Simulation summary

According to PET-OMat-S (machine-learned potential), MnFe4Pd2Ni in P4/mmm has a heat of formation of 0.00 eV atom⁻¹.
According to HSE06, Ti2S2SeTe in Pm (remark: doubtful: it includes the strain energy of another functional's geometry) has a heat of formation of -1.12 eV atom⁻¹.
According to HSE06, Cu4SnSiS6 in Cm (remark: doubtful: it includes the strain energy of another functional's geometry) has a heat of formation of -0.50 eV atom⁻¹.
At the MACE-MPA-0 (machine-learned potential) level, Na2BrI in P4/mmm (ordered P2/m structure with 67% unlike-atom pairs) shows a relative energy E_rel (reference: R-3m ordering) of 6.777 meV/atom.
According to PBEsol, ilmenite-type ZnGeO3 in R-3 (under +4.5% shear between [1-100] and [0001]) has a ΔE vs. the undeformed cell of 1.837 meV/atom and a shear stress σs of 1.300 GPa.
According to HSE06, Ga2Al4P3Sb3 in P-4m2 (under biaxial strain of -3.6% in the (001) plane) has an average volume per atom of 23.5 A^3/atom.
At the BLYP level, CoCu2O3 in Cmmm (remark: not the ground state; doubtful: it includes the strain energy of another functional's geometry) shows a heat of formation of -0.40 eV atom⁻¹.
At the HSE06@PBE level, MgC2 in I4/mmm shows a computed E_gap of 2.61 eV.
According to r2SCAN, Cr5Si in P-3m1 (in the Fe5Si lattice) has an avg. NN distance rNN of 2.439 Å and a ⟨d⟩ from the Cr site to its 8 NNs of 2.458 Å.
According to HSE06, CoPt3Al12 in P4/mmm (under biaxial strain of -1.5% in the (001) plane) has an electronic density of states near the Fermi level (within about 0.4 eV) of 0.300 states/eV per atom.
According to PET-OMat-S (machine-learned potential), Ta5CoSi2 in P-4m2 has a VRH shear modulus G of 82.47 GPa, an E_VRH of 216.4 GPa, a stiffness matrix element C11 of 348.4 GPa, a stiffness matrix element C12 of 114.7 GPa, a stiffness matrix element C13 of 105.5 GPa and a stiffness matrix element C33 of 380.0 GPa.
At the PBEsol+DMFT level, Ca2CuAgNiO2S2 in I-4m2 shows a maximum PM-phase persistent d-shell moment of 1.611 Bohr magnetons and a maximum equal-time d-shell moment of 1.712 Bohr magnetons.
At the PBEsol level, Hf5C4O in R-3m shows an average volume per atom of 12.2 A^3/atom.
According to vdW-DF-cx, V3Al in P4/mmm has an electronic density of states near the Fermi level (within about 0.2 eV) of 0.900 states/eV per atom and a mean carrier speed at the Fermi energy of 2.194 10⁵ m/s.
At the r2SCAN level, Nb3CoNi2Si3 in P3m1 shows an average volume per atom of 15.1 A^3/atom.
According to PBEsol, TiPdGe in P-62m (+2% [1-100] uniaxial strain) has an average volume per atom of 15.3 A^3/atom. Measurements on unstrained TiPdGe (P-62m) find a volume of 15.52 Å³/atom (293 K, diffraction).